Computed values

Compound & Space group & Case & measured & Method & Remark & Result \\
\hline
CsCl-type TmZn & - & - & volume = 21.70 Å³/atom (diffraction) & r²SCAN & - & atomic volume 21.3 A^3/atom \\
Nd3Ni13B2 & P6/mmm, No. 191 & - & volume = 13.14 Å³/atom (diffraction) & optB86b-vdW & - & atomic volume 13.1 A^3/atom \\
klockmannite CuSe & P63/mmc & - & formation enthalpy = -39.6 kJ/mol (at 298 K, by calorimetry) & PET-MAD (a learned potential that was trained on r2SCAN), at its own relaxed structure and not DFT's & - & formation energy -0.18 eV per atom \\
columbite manganese niobate & - & - & volume = 11.73 Å³/atom (diffraction) & PBE0 & - & atomic volume 11.8 A^3/atom \\
dimorphite (As4S3) & Pnma & - & volume = 26.08 Å³/atom (diffraction) & r2SCAN+D3 & - & atomic volume 26.5 A^3/atom \\
Co3O4 & Fd-3m & - & bulk modulus = 190.5 GPa (polycrystal, 295 K, resonant ultrasound spectroscopy) & r²SCAN & - & compression modulus 228 GPa \\
cotunnite-type thorium disulfide & - & - & formation enthalpy = -626.3 kJ/mol (298 K) & HSE06 & - & formation energy -2.22 eV per atom \\
barium copper sulfur fluoride (BaCuSF) & P4/nmm, No. 129 & - & - & AM05 & - & atomic volume 18.4 A^3/atom \\
Zr3Al & Pm-3m, No. 221 & - & volume = 21.18 Å³/atom (diffraction) & MS2 & - & atomic volume 20.7 A^3/atom \\
Mn2ZnAs2 & P-3m1, No. 164 & - & volume = 19.13 Å³/atom (diffraction) & revPBE & - & atomic volume 18.7 A^3/atom \\
LaVI5O16 & P2_1/c, No. 14 & - & - & LAK & - & magnetic moment 0.04 μB per atom \\
CsCl-type cesium iodide & Pm-3m, No. 221 & - & longitudinal speed of sound = 2.212 km/s (CsCl structure, polycrystal, derived from elastic constants and density, VRH average), transverse speed of sound = 1.267 km/s (CsCl structure, polycrystal, derived from elastic constants and density, VRH average), Debye temperature = 127 K (CsCl type, 298 K) & rVV10 & - & longitudinal acoustic velocity (vL) 2.43 km s⁻¹; transverse sound speed cT 1.39 km s⁻¹; Debye temp. 127 K \\
K4Nb2S11 & Pca2_1, No. 29 & at the r2SCAN+rVV10 geometry & - & HSE06 & - & calculated band gap 2.28 eV \\
CsH2PO4 & P21/m & - & - & rev-vdW-DF2 & - & compression modulus 25 GPa \\
alpha-strontium & - & - & volume = 56.32 Å³/atom (diffraction) & vdW-DF3-opt2 & - & atomic volume 51.8 A^3/atom \\
cubic RbBH4 & F-43m & - & RbBH4 (Fm-3m): formation enthalpy = -246 kJ/mol (298 K) & rVV10 & - & formation energy -0.44 eV per atom \\
zircon-type lutetium phosphate & - & - & C33 = 382 GPa (Brillouin scattering), C44 = 84.6 GPa (Brillouin scattering), C66 = 21.7 GPa (Brillouin scattering) & BLYP & - & elastic constant C33 350 GPa; elastic constant C44 74.0 GPa; elastic constant C66 24.2 GPa \\
K3SmAs2S8 & C2/c, No. 15 & - & - & r2SCANh & - & formation energy -1.11 eV per atom \\
chromia (Cr2O3) & R-3c, No. 167 & DFT+U geometry obtained with the r2SCAN functional & band gap = 3.5 eV (eskolaite) & PBEsol+DMFT at 600 K, paramagnetic & - & calculated band gap 2.50 eV \\
Bi12GeO20 & I23, No. 197 & - & volume = 15.82 Å³/atom (diffraction) & rev-vdW-DF2 & - & atomic volume 16.1 A^3/atom \\
Ag2WO4 & Pnn2 & - & Ag2WO4 (Fd-3m): highest zone-centre phonon = 912 cm⁻¹ (powder, micro-Raman) & r2SCAN, harmonic & without LO-TO splitting & highest Γ-point phonon frequency 890 cm⁻¹ \\
LuNiSi3 & Cmmm, No. 65 & - & - & rev-vdW-DF2 & - & formation energy -0.66 eV per atom \\
samarium scandate (SmScO3) & Pnma, No. 62 & - & - & vdW-DF3-opt2 & - & elastic constant C33 286 GPa; elastic constant C44 85.6 GPa; elastic constant C66 105 GPa \\
anatase TiO2 & I41/amd & - & a = 3.784, c = 9.515 Å (anatase) & B3LYP & - & lattice parameter along the a axis 3.781 Å; lattice parameter c 9.708 Å \\
NaLiHSiB3O8 & P2_1/c, No. 14 & - & - & r2SCAN+rVV10 & - & compression modulus 61 GPa \\
rhenium tetraboride (ReB4) & P6_3/mmc, No. 194 & - & - & PBE & - & atomic volume 8.1 A^3/atom \\
D023 hafnium trialuminide & I4/mmm, No. 139 & - & - & PBE & - & atomic volume 17.2 A^3/atom \\
Ca2InNbO6 & P21/c & - & - & B3LYP & - & formation energy -2.87 eV per atom \\
CuNb3O8 & P2_1/c, No. 14 & - & a = 7.536 Å (powder X-ray diffraction, on the paper's own axes) & rev-vdW-DF2 & - & lattice parameter along the a axis 7.536 Å; cell length b 5.071 Å; lattice parameter c 15.320 Å; β 107.26 ° \\
hexagonal rhenium diboride & - & - & volume = 9.08 Å³/atom (diffraction) & r2SCAN+rVV10 & - & atomic volume 9.0 A^3/atom \\
Heusler Mn2VAl & Fm-3m & - & a = 5.875 Å (L21) & LAK & - & lattice parameter along the a axis 6.176 Å \\
rutile MnF2 & P42/mnm & - & bulk modulus = 88.3 GPa (single crystal, Voigt-Reuss-Hill average of measured single-crystal constants) & PBEsol & - & compression modulus 94 GPa \\